Computed values

CuAl (#67)
functional: rVV10
mean atomic volume: 14 A^3/atom
expt.: CuAl (C2/m): volume 14.03 Å³/atom (diffraction)